Computed values

LDA run on orthorhombic Se (selenium) in Pbam (remark: doubtful) finished: average vF = 11.23 10⁵ m/s
HSEsol run on GeSc2Te4, 2D sheet finished: computed Eg (direct) = 1.759 eV
PBEsol run on cubic ReNiP in F-43m finished: mass density = 11.27 g/cm3, mean nearest-neighbour distance = 2.363 Å, unit-cell parameter a = 5.458 Å, mean P-site bond distance (CN = 4) = 2.363 Å
PBEsol run on rhombohedral Fe3SO6 in R3 finished: magnetic moment per atom = 0.40 μB per atom
PBEsol run on tetragonal BaYAs in I4/mmm (remark: without LO-TO splitting) finished: highest Γ-point phonon frequency = 193 cm⁻¹
SevenNet-l3i5+D3(BJ) (machine-learned potential) run on tetragonal Rb2CaH2Cl2 in P4/mmm, keeping the K2CaH2Cl2 lattice finished: lowest q = 0 optical phonon frequency ν_opt (minus sign if imaginary) = 40.25 cm⁻¹
HSE06@PBE run on zinc-blende ZnS in F-43m, -1.5% biaxial strain in the (001) plane finished: computed band gap = 3.42 eV; vs measured: unstrained ZnS (β, F-43m): band gap = 3.6 eV (0 K)
PBEsol run on rhombohedral GdZnPO in R-3m finished: unit-cell parameter a = 3.881 Å, lattice constant c = 30.18 Å, mass density = 6.823 g/cm3, mean nearest-neighbour distance = 2.320 Å; vs measured: a = 3.918, c = 30.531 Å (single crystal, 300 K, single-crystal X-ray diffraction)
LDA run on purple plague (AuAl2) in Fm-3m, at 12 GPa finished: D(E) averaged from about 0.2 eV below to about 0.2 eV above EF = 0.289 states/eV per atom, average vF = 10.95 10⁵ m/s
PBE run on hexagonal W5MoN6 in P-6m2, at 10 GPa finished: atomic volume = 10.1 Å³ per atom
rigid-ion Morse (force field) run on rhombohedral MgCoO2 in R3m (remark: not the ground state; without LO-TO splitting) finished: highest Γ-point phonon frequency = 661 cm⁻¹
r2SCAN run on hexagonal Tl3Al in P-6m2, at 2 GPa finished: atomic volume = 25.9 Å³ per atom
r2SCAN+rVV10 run on rhombohedral AgCrS2 (silver chromium disulfide) in R3m, uniaxial [0001] strain of -1% finished: maximum local spin moment = 3.042 μ_B; vs measured: AgCrS2 (R3m): ordered moment = 2.66 μB (for Cr, at 1.5 K, by neutron diffraction, on a powder)
r2SCAN run on Zn2SiGeAs4 in Pc finished: formation enthalpy = -0.25 eV/atom
PBEsol run on trigonal SnGe in P3m1 finished: atomic volume = 28.7 Å³ per atom
PBEsol run on tetragonal Cs2Sn2Cl3Br3 in P4mm finished: formation enthalpy = -1.40 eV/atom
PBEsol run on monoclinic Ta3Nb3C2N4 in Cm, +2% biaxial strain parallel to (001) finished: unit-cell parameter a = 12.33 Å, b = 3.057 Å, lattice constant c = 7.429 Å, mass density = 11.49 g/cm3, mean nearest-neighbour distance = 2.180 Å, d_min(C–first shell) = 2.162 Å
PBEsol run on orthorhombic Zr2SnGeO8 in Cmm2 finished: electron effective mass m* = 0.63 m_e
LDA run on trigonal InAl3B2N6 in P3m1 finished: atomic volume = 9.5 Å³ per atom
LAK run on GaCrP in P-62m finished: D(E) averaged from about 0.2 eV below to about 0.2 eV above EF = 0.513 states/eV per atom, spin polarization near EF = 4.40 %, maximum local spin moment = 1.884 μ_B
PBE+U run on orthorhombic Mn2AlO5 in Cmcm finished: atomic volume = 10.9 Å³ per atom
PBE run on trigonal Zr2HfS6 in P-3m1 finished: mass density = 5.022 g/cm3, mean nearest-neighbour distance = 2.695 Å, unit-cell parameter a = 4.420 Å, lattice constant c = 10.81 Å, mean S-site bond distance (CN = 4) = 2.706 Å
r2SCAN run on cubic Ga4C in P-43m, at 4 GPa finished: atomic volume = 15.1 Å³ per atom
GFN1-xTB (tight binding) run on α-Si3N4 in P31c, at 1.5 GPa finished: atomic volume = 11.3 Å³ per atom; vs measured: Si3N4 (P31c) at ambient pressure: volume = 10.49 Å³/atom (diffraction)